Within WC, NbW [R-3m, rhombohedral] is found to have an atomic volume of 17.0 Å³ per atom.
Within WC, rhombohedral barium titanate [R3m, rhombohedral] ((10-10) in-plane biaxial strain of -0.8%) is found to have an atomic volume of 12.6 Å³ per atom. As measured, unstrained BaTiO3 (R3m) has a volume of 12.84 Å³/atom (diffraction).
ordered Ga0.5Al1.5O3 [R3, rhombohedral] was studied in PBE, where its atomic volume equals 9.1 Å³ per atom.
Within SevenNet-0+D3(BJ) (machine-learned potential), MgSiNSb [P3m1] (-1% uniaxial strain along [0001]) (remark: doubtful: it relaxed to a cell whose proportions differ from the given one's by over 8%) is found to have an atomic volume of 18.6 Å³ per atom.
Within r2SCAN, ordered Hf0.2Zr0.4Ti0.4N [R3m, rhombohedral] is found to have an atomic volume of 11.0 Å³ per atom.
Within r2SCAN, LaPd3B [Pm-3m, cubic] (under 8 GPa pressure) is found to have an atomic volume of 16.1 Å³ per atom. Experimentally, LaPd3B (Pm-3m) at ambient pressure has a volume of 15.13 Å³/atom (diffraction).
silica [P6_322, hexagonal] was studied in non-SCC DFTB (tight binding), where its atomic volume equals 14.7 Å³ per atom. Experiment gives SiO2 (P3121) a volume of 12.56 Å³/atom (diffraction).
Within PBEsol, silver chromite [C2/m, monoclinic] ((100) in-plane biaxial strain of -1%) is found to have an atomic volume of 11.4 Å³ per atom. In experiments on unstrained AgCrO2 (R-3m), the volume is 11.90 Å³/atom (diffraction).
Pb6SeTe5 [P-3m1] (-1% uniaxial strain along [11-20]) was studied in GFN1-xTB (tight binding), where its atomic volume equals 29.4 Å³ per atom.
Ni3PdGe4 [Pm, monoclinic] was studied in PBEsol, where its atomic volume equals 13.8 Å³ per atom.
Within r2SCAN, Pd4Au3Ag2In3 [P-3m1, trigonal] is found to have an atomic volume of 17.3 Å³ per atom.
ordered Hf0.5Zr0.5Ge2SiO8 [C2/m, monoclinic] was studied in PET-MAD-S 1.6 (machine-learned potential), where its atomic volume equals 9.7 Å³ per atom.
Within PET-MAD-S 1.6 (machine-learned potential), ZrAlB4 [Pmmm, orthorhombic] ((001) in-plane biaxial strain of +2%) is found to have an atomic volume of 10.0 Å³ per atom.
Within PBE, rubidium tribromide [I4/mmm, tetragonal] is found to have an atomic volume of 36.4 Å³ per atom.
La2CoO4 [Cmce, orthorhombic] (Cmca starting structure) was studied in SevenNet-l3i5 (machine-learned potential), where its atomic volume equals 14.1 Å³ per atom. When it is measured, the volume is 13.50 Å³/atom (diffraction).
Within PBE, Pb2ZrSiO6 [Amm2, orthorhombic] is found to have an atomic volume of 13.9 Å³ per atom.
Within LDA, 8H-ZnS [P63mc] (at 4 GPa) is found to have an atomic volume of 18.2 Å³ per atom. Measurements on ZnS (8-layer polytype, P63mc) at ambient pressure find a volume of 19.71 Å³/atom (diffraction).
ordered Sn0.5Ge0.25Si0.25 [Pmm2, orthorhombic] ((001) in-plane biaxial strain of -0.75%) was studied in PBEsol, where its atomic volume equals 27.4 Å³ per atom.
Ga7CCl12 [R-3, rhombohedral] (under 4 GPa pressure) was studied in PBE, where its atomic volume equals 20.0 Å³ per atom.
Within PET-MAD-S 1.6 (machine-learned potential), TaSnSi8C10 [R3m, rhombohedral] is found to have an atomic volume of 11.3 Å³ per atom.
Within SevenNet-0 (machine-learned potential), GaAl5P6 [Cm, monoclinic] (-1.6% uniaxial deformation along [010]) is found to have an atomic volume of 20.7 Å³ per atom.
Pb2TiRuO6 [I4/m, tetragonal] was studied in PBE, where its atomic volume equals 12.5 Å³ per atom.
InAlO3 [P6_3/mmc, hexagonal] was studied in PBE+D3(BJ), where its atomic volume equals 11.1 Å³ per atom.
Within LDA, InAl2P2As [P3m1] is found to have an atomic volume of 22.3 Å³ per atom.